Calculated properties

Li<sub>2</sub>Cu<sub>3</sub>Ni<sub>3</sub> [Fmmm, orthorhombic] / PET-OMat-S (machine-learned potential) (remark: doubtful: the cell and its end members may not have kept one structure) / alloy formation enthalpy from the Pm-3m parent compounds LiCu<sub>3</sub> and LiNi<sub>3</sub>: 7.482 meV per atom
MgCd<sub>2</sub>Zn<sub>4</sub>O<sub>7</sub> [Cm, monoclinic], -1% isotropic strain within the (001) plane / PBEsol / cell volume per atom: 11 Å^3/atom
Si<sub>4</sub>GeSn<sub>3</sub> [Amm2, orthorhombic] / HSE06 / lowest zone-center optical phonon frequency (negative if imaginary): 57.59 cm^-1
LiCu<sub>3</sub>TiTe<sub>4</sub> [P-43m, cubic] / rev-vdW-DF2 / E<sub>f</sub>: -0.5 eV atom⁻¹
AgCl [P6<sub>3</sub>/mmc, hexagonal] / PBEsol+D3(BJ) / cell volume per atom: 19 Å^3/atom; vs expt.: AgCl (Fm-3m): volume = 21.33 Å³/atom (diffraction)
NaLa<sub>2</sub>RbTe<sub>4</sub> [P2/m, monoclinic] / PBEsol (remark: without LO-TO splitting) / highest Γ-point phonon frequency: 152 cm^-1
VInAsF6 [P3] / TASK / magnetic moment: 0.3 μB/atom
Cd3HgSe2STe [Cm] / PBEsol / lowest zone-center optical phonon frequency (negative if imaginary): 19.54 cm^-1
HgCd<sub>3</sub>S<sub>2</sub>Se<sub>2</sub> [Pmm2, orthorhombic] / PBEsol / E<sub>f</sub>: -0.5 eV atom⁻¹
Li2ClI [I-42d], -1.5% biaxial strain in the (001) plane / r²SCAN / (001) out-of-plane strain: 1.894 %
MgLa2TiO6 [C2/m] / r2SCAN+D3(BJ)-ATM / calculated bandgap energy: 3.7 eV
Cd<sub>2</sub>STe [R3m, rhombohedral] / PBEsol+U / cell volume per atom: 29 Å^3/atom
Mn<sub>5</sub>Si [Cmmm, orthorhombic] / PBEsol / incompressibility: 262 GPa
IrPd<sub>3</sub>Zn<sub>4</sub> [P4/mmm, tetragonal] / MACE-MPA-0 (machine-learned potential) / cell volume per atom: 14 Å^3/atom
Y<sub>3</sub>Ru<sub>2</sub>In [P4/mmm, tetragonal], +1% isotropic strain within the (110) plane / SevenNet-l3i5 (machine-learned potential) / cell volume per atom: 23 Å^3/atom
In<sub>2</sub>S<sub>2</sub>Te [I4<sub>1</sub>md, tetragonal] / r²SCAN / average high-frequency dielectric constant: 5.305 / mean long-wavelength refractive index: 2.303
BaLaAgS<sub>3</sub> [Cmcm, orthorhombic] / r2SCAN+SOC / calculated bandgap energy: 2.2 eV
AgAlSTe [I2<sub>1</sub>2<sub>1</sub>2<sub>1</sub>, orthorhombic], constrained to the AgGaSTe lattice / HISS / calculated smallest valence-to-conduction band gap at the same k-point: 2.495 eV
Cd2Hg2SeTe3 [P3m1] / SCAN0 / cell volume per atom: 33 Å^3/atom
BaYPt<sub>2</sub> [Amm2, orthorhombic] / PET-MAD-S 1.6 (machine-learned potential) / E<sub>f</sub>: -1.0 eV atom⁻¹
Ta<sub>2</sub>HfAl<sub>9</sub> [Fmmm, orthorhombic] / MACE-MPA-0 (machine-learned potential) / incompressibility: 147 GPa
CuMgPtSb [F-43m] / r2SCAN+SOC / cell volume per atom: 17 Å^3/atom
Cs<sub>2</sub>TeCl<sub>4</sub>I<sub>2</sub> [I4/mmm, tetragonal] / HSE06 / calculated smallest valence-to-conduction band gap at the same k-point: 2.598 eV
HfTaNb<sub>2</sub>C<sub>2</sub> [P3m1, trigonal], constrained to the TiTaNb<sub>2</sub>C<sub>2</sub> lattice / WC / DOS within ~0.2 eV of E<sub>F</sub>: 0.637 states/eV per atom